Computed values

Formula & Symmetry & Case & Method & Remark & Theoretical band gap [eV] & measured \\
\hline
Na2SnO3 & C2/c & - & HSE06 & - & 4.33 & band gap 4.2 eV (powder, diffuse reflectance at room temperature) \\
4H-tin disulfide & P6_3mc & - & HSE06@PBE & - & 1.90 & band gap 2.22 eV (4-layer polytype, optical absorption) \\
rhombohedral indium monoselenide & R3m & 2D sheet, 2 layers & LDA & - & 0.93 & InSe (R3m): band gap 1.48 eV (nanostructure, 5 layers, 300 K, Photoluminescence) \\
(11-20) trigonal ZnMgO2 surface & P3m1 & 8.2 Å film & PBE & - & 2.17 & Mg0.5Zn0.5O (alloy): band gap 4.5 eV (film, metastable solid solution) \\
scandium phosphide & - & (001) thin film, about 11 Å thick & LDA & - & 0.00 & - \\
monoclinic NaOH & P21/m & (010) surface, 5.1 Å film & HSE06@PBE & - & 4.08 & - \\
monoclinic ZrSSe & Cm & - & rVV10 & - & 0.55 & ZrSSe (alloy, P-3m1): band gap 1.32 eV (optical absorption) \\
tetragonal Ge2Si5C & I-4 & - & HSE06@PBE & - & 0.84 & - \\
monoclinic Li2ZrO3 & C2/c & - & HSEsol & - & 5.48 & smallest direct gap 5.5 eV (powder, UV-vis diffuse reflectance) \\
calcium fluoride & - & (111) thin film, about 13 Å thick & PBE & - & 6.63 & - \\
ScGaN2 & P3m1 & (11-20) surface, 6.7 Å film & HSE06 & - & 3.05 & - \\
(10-10) wurtzite SiGe surface & - & 10.1 Å film, hydrogen-capped & HSE06@PBE & - & 1.46 & Si0.5Ge0.5 (alloy, amorphous): optical gap 1.45 eV (film, hydrogenated a-Si,Ge:H, about 50 at.% Ge, glow discharge, Tauc plot) \\
(001) tetragonal sodium perrhenate surface & I4_1/a & 11.5 Å film & HSE06@PBE & - & 5.17 & - \\
ZnO & P42/mnm & (110) surface, 17.6 Å film & HSE06@PBE & - & 2.63 & bulk ZnO (phase not stated): band gap 3.37 eV (bulk literature value) \\
bcc iron & - & - & LDA (VWN) & - & 0.00 & band gap 0 eV (a metal, no gap) \\
SrCd2Sb2 & - & (11-20) film, about 9 Å thick, with As for the outermost Sb & r2SCAN & - & 0.86 & - \\
CdSnI4 & C2/m & - & rev-vdW-DF2 & - & 1.55 & - \\
monoclinic gallium telluride & - & 2D sheet, 2 layers & HSE06@PBE & - & 1.95 & GaTe (C2/m): band gap 1.67 eV (nanostructure, 4 layers, room-temperature photoluminescence peak) \\
InGaP2 & Pmn21 & (100) surface, 4.0 Å film & PBEsol & - & 1.77 & bulk InGaP2 (phase not stated): band gap 1.8 eV \\
monoclinic silver aluminate & C2/m & - & PBEsol & - & 0.89 & AgAlO2 (orthorhombic β, Pna21): band gap 2.95 eV \\
monoclinic Ge2SSe & P2_1/m & 2D sheet, 2 layers & HSE06@PBE & - & 1.98 & bulk Ge2SSe (alloy, Pnma): band gap 1.38 eV (polarised absorption and photoreflectance) \\
(010) monoclinic AlB2N3 surface & Cm & 7.9 Å film & PBE & - & 2.34 & - \\
monoclinic NbGaS2Se2 & Pm & 2D sheet, 2 layers & r2SCAN+rVV10 & doubtful: the gap is so narrow that the bands may be crossed or inverted & 0.05 & - \\
(110) tetragonal copper indium telluride surface & I-42d & 6.6 Å film & RPBE & doubtful: this method may have relaxed the cell to another structure than the given one & 0.84 & bulk CuInTe2 (chalcopyrite, I-42d): band gap 0.96 eV (300 K) \\